{"compound": "GeSSe", "space_group": "P3m1", "method": "PBE+D3(BJ)", "K0 [GPa]": 40}
{"compound": "L12 Pt3Ga", "method": "PET-MAD-S 1.6 (machine-learned potential)", "K0 [GPa]": 214}
{"compound": "LiNbP2", "space_group": "R-3m, #166", "method": "PET-MAD-S 1.6 (machine-learned potential)", "K0 [GPa]": 66}
{"compound": "zinc-blende Si0.5Ge0.5", "method": "PBE", "K0 [GPa]": 74}
{"compound": "LiYTe2", "space_group": "R-3m, #166", "method": "PET-OMat-S (machine-learned potential)", "K0 [GPa]": 32}
{"compound": "rock-salt ZrC", "space_group": "Fm-3m", "method": "LDA", "K0 [GPa]": 254, "measured": "bulk modulus 220 GPa (single crystal, 298 K)"}
{"compound": "TaMn6Al3As3", "space_group": "P-6m2", "method": "PET-OMat-S (machine-learned potential)", "K0 [GPa]": 127}
{"compound": "Au3Pb", "space_group": "Pmmn, #59", "method": "PET-MAD-S 1.6 (machine-learned potential)", "K0 [GPa]": 67}
{"compound": "CdZn3O4", "space_group": "Amm2", "method": "PBEsol", "K0 [GPa]": 119}
{"compound": "SnSi5Ge6", "space_group": "Pm, #6", "method": "GFN1-xTB (tight binding)", "K0 [GPa]": 74}
{"compound": "Cr", "space_group": "Im-3m", "method": "MACE-MPA-0 (machine-learned potential)", "K0 [GPa]": 202, "measured": "bulk modulus 162 GPa (bcc, polycrystal)"}
{"compound": "TaNb3C4", "space_group": "Pmm2", "method": "PET-MAD-S 1.6 (machine-learned potential)", "K0 [GPa]": 258}
{"compound": "Lu3C2I", "space_group": "P-3m1, #164", "method": "PET-OMAD-S (machine-learned potential)", "K0 [GPa]": 86}
{"compound": "zinc-blende GaSb", "space_group": "F-43m", "method": "MS2", "K0 [GPa]": 55, "measured": "bulk modulus 56.4 GPa"}
{"compound": "Cu2AlGaO4", "space_group": "P-3m1", "method": "SevenNet-0+D3(BJ) (machine-learned potential)", "K0 [GPa]": 173}
{"compound": "trigonal Mg3Bi2", "method": "PBE", "K0 [GPa]": 39, "measured": "bulk modulus 37 GPa (trigonal CaAl2Si2-type, 300 K, equation of state fit to powder XRD)"}
{"compound": "ordered W0.375Mo0.625", "space_group": "C2, #5", "method": "EAM (force field)", "K0 [GPa]": 285}
{"compound": "GaAlPN", "space_group": "Pmm2", "method": "PET-OMat-S (machine-learned potential)", "K0 [GPa]": 111}
{"compound": "KLiZrS3", "space_group": "Cmcm, #63", "method": "PET-OMAD-S+D3(BJ) (machine-learned potential)", "K0 [GPa]": 43}
{"compound": "Bi2RuFeO6", "space_group": "R3, #146", "method": "PET-OMat-S (machine-learned potential)", "K0 [GPa]": 104}
{"compound": "ordered Cs0.5K0.5CaP", "space_group": "Pmmm, #47", "method": "PET-MAD-S 1.6 (machine-learned potential)", "K0 [GPa]": 27}
{"compound": "AuIn4", "space_group": "I4/mmm, #139", "method": "PBE", "K0 [GPa]": 40}
{"compound": "rock-salt ScBi", "space_group": "Fm-3m", "method": "optB88-vdW", "K0 [GPa]": 62}
{"compound": "Mo2CoNiSi2", "space_group": "R-3m, #166", "method": "PET-OMat-S (machine-learned potential)", "K0 [GPa]": 179}
{"compound": "GeSiO4", "space_group": "Cmmm", "method": "PBEsol", "K0 [GPa]": 270}
{"compound": "C7Si5", "space_group": "C2, #5", "method": "GFN1-xTB (tight binding)", "K0 [GPa]": 223}
{"compound": "Cd2ZnS3", "space_group": "Imm2, #44", "method": "PET-OMAD-S+D3(BJ) (machine-learned potential)", "K0 [GPa]": 70}
{"compound": "YAlN2", "space_group": "P4/mmm", "method": "PET-MAD-S 1.6 (machine-learned potential)", "K0 [GPa]": 175}
{"compound": "In2AlP2Bi", "space_group": "P3m1, #156", "method": "PET-OMAD-S (machine-learned potential)", "K0 [GPa]": 55}
{"compound": "ordered HgS0.6Se0.4", "space_group": "R3m, #160", "method": "PET-MAD-S 1.6 (machine-learned potential)", "K0 [GPa]": 50}
{"compound": "NaCuS", "space_group": "P4/nmm, #129", "method": "PBEsol", "K0 [GPa]": 55}
{"compound": "Ti3Hg", "space_group": "Pm-3m, #221", "method": "PBE", "K0 [GPa]": 116}